Computed values

We ran PET-MAD-S 1.6+D3(BJ) (machine-learned potential) on monoclinic Al3PAsSb [Cm, monoclinic] and found that its enthalpy of formation is -0.47 eV atom⁻¹.
When SrCo2Cr2O8 [R-3] is calculated with PBE+U, the enthalpy of formation is -1.87 eV atom⁻¹.
When monoclinic Y2TaNbO8 (yttrium tantalum niobium oxide) [C2, monoclinic] is calculated with DFT-PBE, the enthalpy of formation is -3.25 eV atom⁻¹.
When monoclinic Zr2NbCN2 [Cm, monoclinic] (Cm-type order, 67% pairs of dissimilar atoms) is calculated with DFT (LDA) (remark: doubtful: it includes the strain energy of another functional's geometry), the enthalpy of formation is -1.35 eV atom⁻¹.
We ran DFT-PBEsol on orthorhombic RbBC7 [Amm2, orthorhombic] and found that its enthalpy of formation is -0.12 eV atom⁻¹.
When tetragonal ZrHfN2 (zirconium hafnium nitride) [P4/mmm, tetragonal] is calculated with DFT (r2SCAN) (remark: doubtful: it includes the strain energy of another functional's geometry), the enthalpy of formation is -1.98 eV atom⁻¹.
When hexagonal Zr4CdSnC2 (zirconium cadmium tin carbide) [P-6m2, hexagonal] is calculated with DFT (LDA), the enthalpy of formation is -0.75 eV atom⁻¹.
When AlB7As8 [Imm2] is calculated with PBE+D3(BJ), the enthalpy of formation is 0.55 eV atom⁻¹.
When trigonal GaAl2As2Bi [P3m1, trigonal] is calculated with PBEsol+D3(BJ) (remark: doubtful: it includes the strain energy of another functional's geometry), the enthalpy of formation is -0.09 eV atom⁻¹.
When tetragonal In4P2AsSb [I-42m, tetragonal] is calculated with DFT (r2SCAN), the enthalpy of formation is -0.31 eV atom⁻¹.
We ran DFT-PBE on rhombohedral GeSb2S4 [R3m, rhombohedral] (remark: doubtful: it includes the strain energy of another functional's geometry) and found that its enthalpy of formation is -0.19 eV atom⁻¹.
We ran SevenNet-l3i5 (machine-learned potential) on Cu4AlGa3O8 [P-3m1] and found that its enthalpy of formation is -1.51 eV atom⁻¹.
When tetragonal HfNb2N3 (hafnium niobium nitride) [I4/mmm, tetragonal] is calculated with SevenNet-0 (machine-learned potential), the enthalpy of formation is -1.30 eV atom⁻¹.
We ran DFT-PBE on orthorhombic Sr2V2Ir4Ge3 (strontium vanadium iridium germanide) [Cmcm, orthorhombic] and found that its enthalpy of formation is -0.34 eV atom⁻¹.
When hexagonal TiRuP (titanium ruthenium phosphide) [P-62m, hexagonal] is calculated with DFT (r2SCAN) (remark: doubtful: it includes the strain energy of another functional's geometry), the enthalpy of formation is -1.08 eV atom⁻¹.
When tetragonal Hg2ZnTe3 (mercury zinc telluride) [I-4m2, tetragonal] is calculated with PET-MAD-S 1.6 (machine-learned potential), the enthalpy of formation is -0.33 eV atom⁻¹.
We ran PET-MAD-S 1.6+D3(BJ) (machine-learned potential) on hexagonal Ga2TeSe [P-6m2, hexagonal] and found that its enthalpy of formation is -0.54 eV atom⁻¹.
We ran revPBE on orthorhombic intermetallic RhCo3 [Cmmm, orthorhombic] (remark: doubtful: it includes the strain energy of another functional's geometry) and found that its enthalpy of formation is 0.05 eV atom⁻¹.
We ran DFT-PBEsol on tetragonal B2SbN [P-4m2, tetragonal] and found that its enthalpy of formation is 0.54 eV atom⁻¹.
We ran DFT-PBE on Ru3Co [Pmm2] (remark: doubtful: it includes the strain energy of another functional's geometry) and found that its enthalpy of formation is 0.09 eV atom⁻¹.
We ran DFT-PBE on W4Cr3 [C2/m] (remark: doubtful: it includes the strain energy of another functional's geometry) and found that its enthalpy of formation is 0.14 eV atom⁻¹.
We ran DFT-PBEsol on orthorhombic intermetallic Fe2CoPdNi4 [Pmmm, orthorhombic] and found that its enthalpy of formation is -0.04 eV atom⁻¹.
Measurements on La2O3 (hexagonal, P-3m1) find a formation enthalpy of -428.6 kcal/mol, or -3.717 eV/atom (298 K). When cubic La2O3 [Ia-3] is calculated with SevenNet-l3i5 (machine-learned potential), the enthalpy of formation is -3.47 eV atom⁻¹.
When CsRbNaScF6 [P4/nmm] is calculated with DFT-PBEsol, the enthalpy of formation is -3.34 eV atom⁻¹.
Experiment gives TiZrO4 (alloy, Pbcn) a formation enthalpy of -2024 kJ/mol (298 K, oxide-melt solution calorimetry). We ran SevenNet-l3i5 (machine-learned potential) on orthorhombic TiZrO4 (titanium zirconium oxide) [Cmmm, orthorhombic] and found that its enthalpy of formation is -3.12 eV atom⁻¹.
We ran PET-OMat-S (machine-learned potential) on monoclinic Ga4Al4N7As [Pm, monoclinic] and found that its enthalpy of formation is -0.71 eV atom⁻¹.
We ran DFT-PBE on tetragonal HfVN2 (hafnium vanadium nitride) [P4/mmm, tetragonal] (remark: doubtful) and found that its enthalpy of formation is -1.29 eV atom⁻¹.
We ran PET-OMAD-S (machine-learned potential) on orthorhombic intermetallic MgAl [Imma, orthorhombic] and found that its enthalpy of formation is 0.03 eV atom⁻¹.
When MoSiC2 [P-4m2] is calculated with DFT-PBE (remark: doubtful: it includes the strain energy of another functional's geometry), the enthalpy of formation is 0.39 eV atom⁻¹.
When rhombohedral ScInGa2O6 (scandium indium gallium oxide) [R3, rhombohedral] (R3-type order, 50% pairs of dissimilar atoms) is calculated with revTPSS (remark: doubtful: it includes the strain energy of another functional's geometry), the enthalpy of formation is -2.19 eV atom⁻¹.
When monoclinic BAlN2 [Cm, monoclinic] is calculated with DFT-PBE (remark: doubtful: it includes the strain energy of another functional's geometry), the enthalpy of formation is -0.95 eV atom⁻¹.
When Sb3Ga3N4As2 [P3m1] is calculated with PET-MAD-S 1.6 (machine-learned potential), the enthalpy of formation is 0.28 eV atom⁻¹.